Compound, Space group, System, Theory, Mean atomic volume [Å³ per atom], measured
GaAlSeS, P3m1, -, r²SCAN+rVV10, 23.2, -
Rh2BaAs, R-3m, -, optB88-vdW, 22.4, -
PbO, Imm2, +0.8% biaxial strain parallel to (001), TPSS, 19.5, "unstrained PbO (P4/nmm): volume = 19.65 Å³/atom (30 K, diffraction)"
Al4Zn2PdNiEu2, Amm2, -, DFT-PBEsol, 18.5, -
VMg4PAs6, Cm, -, DFT-r2SCAN, 24.7, -
Pb3TeO4I2, Amm2, -, DFT-HSE06, 22.7, -
Ca2TeI2, R-3m, -, r²SCAN+rVV10, 36.9, -
AgPtZrMg, F-43m, -, HISS+SOC, 17.9, -
Na6Fr2Te3Se, Fmm2, -, DFT-r2SCAN, 38.3, -
BaPb2V6O18, C2, -, PET-OMAD-S+D3(BJ) (machine-learned potential), 14.5, -
MoSe2, P4_2/mnm, -, DFT-HSE06, 20.8, -
In2PSb, Cm, -, DFT-r2SCAN, 30.1, -
WNbTa2C3, R3m, -, PET-OMat-S (machine-learned potential), 12.2, -
BiMgCa, I4/mmm, -, HSE12+SOC, 28.3, -
ordered PtS0.5Se0.5, P-4m2, -3% uniaxial deformation along [110], SG4, 19.6, -
Zn2MgO3, I4/mmm, under 1.5 GPa pressure, BLYP+D3(BJ), 9.7, -